DFT results

K3SbS4 (R3c) was studied in GGA-PBE, where its density equals 2.487 g/cm³, its mean distance to the nearest neighbour equals 2.689 Å, its lattice constant a equals 11.43 Å, its lattice constant c equals 13.00 Å and its mean distance from the S site to its first shell of neighbours equals 2.373 Å.
Within GGA-PBEsol, monoclinic Pb₂SiSe₄ (P2₁/c) (-1.5% biaxial strain in the (001) plane) is found to have a volume of 27.4 Å³/atom. In the lab, unstrained Pb2SiSe4 (P21/c) shows a volume of 27.97 Å³/atom (diffraction).